Calculated properties

| compound | space group | functional | result | experiment |
|---|---|---|---|---|
| ilmenite-type cobalt titanate | - | DFT (PBEsol) | D(E) averaged from about 0.2 eV below to about 0.2 eV above EF 0.667 states/eV per atom; spin polarization around the Fermi energy -100 %; maximum local spin moment 2.489 μ_B | ordered moment = 3.08 μB (for Co, at 1.5 K, by neutron diffraction, on a powder) |
| Bi2Cu2Zr | P-3m1 | WC | D(E) averaged from about 0.2 eV below to about 0.2 eV above EF 0.409 states/eV per atom | - |